DFT results

Task: estimate the DFT (PBEsol) result for InGa2PBi2 in No. 119 ([100] axis strained uniaxially by +2%).
Answer: lattice constant c 18.68 Å, density 6.615 g/cm³, mean distance to the nearest neighbour 2.620 Å, shortest distance from Ga to its first shell of neighbours 2.477 Å, longest distance from Ga to its first shell of neighbours 2.715 Å and mean transverse strain -0.685 %

Q: What does DFT (PBE) give for rhombohedral KAsF6 ([11-20] axis strained uniaxially by -1.5%)?
A: The lattice constant c is 7.416 Å, the density is 3.080 g/cm³, the mean distance to the nearest neighbour is 1.918 Å, the shortest distance from F to its first shell of neighbours is 1.775 Å, the longest distance from F to its first shell of neighbours is 1.776 Å and the mean transverse strain is 0.608 %.
In the lab, unstrained KAsF6 (R-3) shows a = 7.348, c = 7.274 Å (291 K, diffraction).

Q: What does DFT (PBE) give for RbO3Cl in R3m (-0.8% uniaxial strain along [1-100])?
A: The lattice constant c is 9.306 Å, the density is 2.860 g/cm³, the mean distance to the nearest neighbour is 1.818 Å, the shortest distance from Rb to its first shell of neighbours is 3.048 Å, the longest distance from Rb to its first shell of neighbours is 3.174 Å and the mean transverse strain is 0.493 %.
As measured, unstrained RbO3Cl (G0_7 type, R3m) has a = 6.09, c = 8.13 Å. As measured, unstrained RbO3Cl (R3m) has a density of 3.19 g/cm³ (given as specific gravity).

Q: What does DFT (PBE) give for SnZn2GeO6 in No. 146 ((10-10) in-plane biaxial strain of -3%)?
A: The lattice constant c is 13.33 Å, the density is 6.674 g/cm³, the mean distance to the nearest neighbour is 1.936 Å, the shortest distance from O to its first shell of neighbours is 1.870 Å, the longest distance from O to its first shell of neighbours is 2.357 Å and the strain normal to the (10-10) plane is 2.588 %.

Task: estimate the DFT (PBE) result for Zr3Hf4C3N4 in No. 107 ([100] axis strained uniaxially by +2%).
Answer: lattice constant c 32.23 Å, density 10.32 g/cm³, mean distance to the nearest neighbour 2.286 Å, shortest distance from C to its first shell of neighbours 2.259 Å, longest distance from C to its first shell of neighbours 2.323 Å and mean transverse strain -0.427 %

Q: What does DFT (r2SCAN) give for SnSi11 in No. 21 (P = 3 GPa) (remark: doubtful)?
A: The lattice constant c is 20.84 Å and the shortest distance from Sn to its first shell of neighbours is 2.677 Å.

Q: What does PBE+D3(BJ) give for LiOH in No. 129 ((001) in-plane biaxial strain of +2%) (remark: doubtful)?
A: The lattice constant c is 3.961 Å, the shortest distance from H to its first shell of neighbours is 0.970 Å and the longest distance from H to its first shell of neighbours is 0.970 Å.
In experiments on unstrained LiOH (tetragonal, P4/nmm), a = 3.557, c = 4.349 Å.

Q: What does DFT (r2SCAN) give for scheelite-type ReAgO4 ((100) in-plane biaxial strain of +2.4%)?
A: The lattice constant c is 11.83 Å, the density is 6.998 g/cm³, the mean distance to the nearest neighbour is 1.879 Å, the shortest distance from Ag to its first shell of neighbours is 2.521 Å, the longest distance from Ag to its first shell of neighbours is 2.664 Å and the strain normal to the (100) plane is -2.494 %.
When unstrained ReAgO4 (I41/a) is measured, the density is 7.05 g/cm³ (298 K). When unstrained ReAgO4 (scheelite type, I41/a) is measured, c = 11.81 Å.

Task: estimate the DFT (PBEsol) result for minium (Pb3O4) ([100] axis strained uniaxially by +2%).
Answer: lattice constant c 6.660 Å, density 8.794 g/cm³, mean distance to the nearest neighbour 2.189 Å, shortest distance from O to its first shell of neighbours 2.148 Å, longest distance from O to its first shell of neighbours 2.345 Å and mean transverse strain -1.052 %
As measured, unstrained Pb3O4 (minium, P42/mbc) has a = 8.815, c = 6.565 Å (298 K, X-ray diffraction) and a density of 9100 kg/m³, or 9.1 g/cm³.

Q: What does DFT (PBE) give for Al3B2P2As3 in No. 160 ((11-20) in-plane biaxial strain of -2%)?
A: The lattice constant c is 45.64 Å, the density is 3.563 g/cm³, the mean distance to the nearest neighbour is 2.169 Å, the shortest distance from As to its first shell of neighbours is 2.065 Å, the longest distance from As to its first shell of neighbours is 2.443 Å and the strain normal to the (11-20) plane is 1.211 %.

Task: estimate the DFT (PBEsol) result for ZnCd2MgO4 in No. 156 ((10-10) in-plane biaxial strain of -1.2%).
Answer: lattice constant c 11.07 Å, density 5.680 g/cm³, mean distance to the nearest neighbour 2.031 Å, shortest distance from Mg to its first shell of neighbours 1.957 Å, longest distance from Mg to its first shell of neighbours 2.035 Å and strain normal to the (10-10) plane 1.538 %

Task: estimate the DFT (PBE) result for tetragonal TiPbO3 in No. 99 ((100) in-plane biaxial strain of -2.4%).
Answer: lattice constant c 4.646 Å, density 7.385 g/cm³, mean distance to the nearest neighbour 1.990 Å, shortest distance from Ti to its first shell of neighbours 1.753 Å, longest distance from Ti to its first shell of neighbours 1.753 Å and strain normal to the (100) plane 1.827 %
In experiments on unstrained TiPbO3 (P4mm), the density is 7.9 g/cm³ (single crystal). In experiments on unstrained TiPbO3 (tetragonal perovskite, P4mm), a = 3.903, c = 4.154 Å (293 K).

Task: estimate the DFT (PBEsol) result for Au3RbBrICl2 in No. 123 (remark: doubtful).
Answer: lattice constant c 6.850 Å

Task: estimate the DFT (PBEsol) result for GaBAs2 in R3m (+1% biaxial strain in the (10-10) plane).
Answer: lattice constant c 18.66 Å, density 5.190 g/cm³, mean distance to the nearest neighbour 2.184 Å, shortest distance from B to its first shell of neighbours 2.076 Å, longest distance from B to its first shell of neighbours 2.240 Å and strain normal to the (10-10) plane -0.533 %

Task: estimate the DFT-LDA result for In4PBi3 in Amm2 (+1% uniaxial strain along [010]).
Answer: lattice constant c 8.826 Å, density 8.821 g/cm³, mean distance to the nearest neighbour 2.866 Å, shortest distance from P to its first shell of neighbours 2.677 Å and mean transverse strain -0.476 %

Q: What does DFT-LDA give for Be2PbGe2 in No. 129 ([100] axis strained uniaxially by +3%)?
A: The lattice constant c is 9.914 Å, the density is 7.537 g/cm³, the mean distance to the nearest neighbour is 2.496 Å, the shortest distance from Pb to its first shell of neighbours is 3.066 Å, the longest distance from Pb to its first shell of neighbours is 3.324 Å and the mean transverse strain is -1.160 %.